DFT results

When a free-standing 2D crystal of HfSSe is calculated with PBEsol, the calculated energy gap is 0.64 eV.
In experiments on unstrained InP (F-43m), the volume is 25.41 Å³/atom (diffraction). We ran GFN1-xTB (tight binding) on cubic indium monophosphide (space group F-43m, #216) (-0.75% strain applied along the [110] axis) and found that its mean atomic volume is 26.6 Å³ per atom.
When AgYOS (space group Pmm2, #25) (lattice parameters set to KYOS values) is calculated with HSEsol, the calculated direct gap E_g,dir is 1.069 eV.
When matlockite-type bismuth(III) oxychloride (ε = +4.5% along [110], all other strain components zero) is calculated with PBE+D3(BJ) (remark: without LO-TO splitting), the highest Γ-point phonon frequency is 446 cm^-1.